DFT (r2SCAN) run on HfTiMo₂ intermetallic [Fm3̄m] finished: DOS near E_F (about ±0.2 eV) = 1.542 states/eV per atom, average band velocity magnitude at E_F = 4.416 10⁵ m/s, intraband plasma frequency ω_p (isotropic average) = 7.894 eV, bulk resistivity × MFP, directional mean = 4.487 10⁻¹⁶ Ω m²
BEEF-vdW run on Ca₅Ag intermetallic [P4/mmm] finished: V/N = 38 Å³ per atom
DFT (PBEsol) run on Mn₄Zn₃GaSi₄ (manganese zinc gallium silicide) [Amm2] finished: V/N = 13 Å³ per atom
DFT (r2SCAN) run on CaMo₂O₄ (calcium molybdenum oxide) [I4₁/amd], +1.2% [100] uniaxial strain finished: max. atomic spin moment m_s = 1.678 μ_B, energy difference ΔE with respect to the unstrained lattice = 1.484 meV atom⁻¹, σ (uniaxial, tension positive) = 3.310 GPa
PET-OMAD-S (machine-learned potential) run on InCdBiCl₆ (indium cadmium bismuth chloride) [P312] finished: second-order elastic constant C44 = 6.36 GPa, ν_H = 0.367, polycrystalline longitudinal sound velocity = 2.502 km s⁻¹, transverse wave speed c_T in a polycrystalline solid = 1.147 km s⁻¹, Debye temperature (elastic) = 122.6 K
DFT (LDA) run on rock-salt NiO (remark: not the ground state) finished: magnetization M = 0.0 μB per atom
DFT (r2SCAN) run on NaLiIn₂Te₄ (sodium lithium indium telluride) [I4̄] finished: E_f = -0.8 eV atom⁻¹
rev-vdW-DF2 run on AgCN [P6mm] finished: second-order elastic constant C44 = -0.23 GPa
Stillinger-Weber (force field) run on Cd3ZnSe4 [R3m], at 4 GPa finished: V/N = 25 Å³ per atom
GFN1-xTB (tight binding) run on GeSi₅ [Imm2] finished: V/N = 22 Å³ per atom
DFT (PBEsol) run on LuNi₄Ge (lutetium nickel germanide) [F4̄3m] (remark: without LO-TO splitting) finished: top zone-centre optical mode = 361 cm-1
SCAN run on PtPd3 [Cmmm] finished: E_f = 0.0 eV atom⁻¹
hybrid DFT (HSE06) run on NbVO₅ (niobium vanadium oxide) [Pnma] finished: E_f = -2.6 eV atom⁻¹
GFN1-xTB (tight binding) run on W₃MoS₃Se₅ [P3m1] (remark: doubtful: it relaxed to a cell whose proportions differ from the given one's by over 8%) finished: V/N = 18 Å³ per atom
rev-vdW-DF2 run on h-BN [P63/mmc] (remark: doubtful) finished: c-axis phonon thermal conductivity κ_ph at T = 300 K = 6.191 W/(m K); vs measured: thermal conductivity 2.9 W/(m K) (hexagonal (α-BN), along c)
DFT (PBEsol) run on Ni₃Sn intermetallic [P6₃/mmc], +2.4% [11̄00] uniaxial strain (remark: without LO-TO splitting) finished: top zone-centre optical mode = 275 cm-1
DFT (r2SCAN) run on TaMoN₂ (tantalum molybdenum nitride) [Pmm2] finished: V/N = 10 Å³ per atom
HSE12s run on Sc₂GaAlN₄ (scandium gallium aluminum nitride) [P3m1] finished: theoretical minimum direct energy gap = 4.100 eV
PET-OMAD-S+D3(BJ) (machine-learned potential) run on CuPS₄ [P1̄] finished: E_f = -0.2 eV atom⁻¹
SevenNet-l3i5 (machine-learned potential) run on CaCu2AgZn2 [P-3m1] finished: lowest zone-center optical phonon frequency (negative if imaginary) = 65.57 cm-1
r2SCAN+D3(BJ) run on SrMg₂In₃Pd₂ intermetallic [Cm] finished: V/N = 22 Å³ per atom
MS0 run on InGaAl₄P₂Bi₄ [Cm] (remark: doubtful: the cell isn't fully relaxed) finished: E_f = -0.1 eV atom⁻¹
DFT (r2SCAN) run on Al2O3 [Pbcn] (remark: without LO-TO splitting) finished: top zone-centre optical mode = 814 cm-1; vs measured: Al2O3 (corundum, R-3c): highest zone-centre phonon 751 cm⁻¹ (ceramic, Raman backscattering)
TM run on LaFeNiSi₂ (lanthanum iron nickel silicide) [I4̄m2] finished: DOS near E_F (about ±0.2 eV) = 0.672 states/eV per atom